Ag2CO3 [P21/m] was studied in r²SCAN+rVV10, where its atomic volume equals 12.1 Å^3/atom. In the lab, it shows a volume of 12.57 Å³/atom (diffraction).

Within DFT (r2SCAN), Al$_{2}$S$_{5}$Zn$_{2}$ [#4] is found to have an atomic volume of 20.8 Å^3/atom.